1. B20 CoSi (P213): PBE+D3 spin moment of Co 0.00 μB
2. L21 Co2TiAl: MS2 spin moment of Co 1.05 μB; vs measured: ordered moment 0.35 μB (for Co)
3. CoFe2O4 (Imma): PBE0 spin moment of Co 2.58 μB, spin moment of Fe 4.00 μB
4. orthorhombic Co2Si: DFT-PBEsol spin moment of Co 0.29 μB
5. cubic CoSe2: revPBE+D3 spin moment of Co 0.70 μB
6. ilmenite CoTiO3: revPBE spin moment of Co 2.45 μB; vs measured: ordered moment 3.08 μB (ilmenite, for Co, 1.5 K, neutron powder diffraction)
7. Heusler Co2FeGe: DFT-PBEsol spin moment of Co 1.34 μB, spin moment of Fe 2.76 μB; vs measured: ordered moment 2.56 μB (for Fe, 5 K, powder neutron diffraction)
8. CoGa3 (P42/mnm): rVV10 spin moment of Co 0.00 μB
9. B2 CoAl: HSEsol spin moment of Co 1.14 μB
10. CoP (Pnma): vdW-DF3-opt2 spin moment of Co 0.00 μB
11. Co2MnGe (Fm-3m): r2SCAN+D4 spin moment of Co 1.04 μB, spin moment of Mn 3.16 μB; vs measured: ordered moment 0.93 μB (for Co, XMCD), ordered moment 3.25 μB (for Mn, XMCD)
12. Co2VGa (Fm-3m): vdW-DF2 spin moment of Co 0.95 μB, spin moment of V 0.19 μB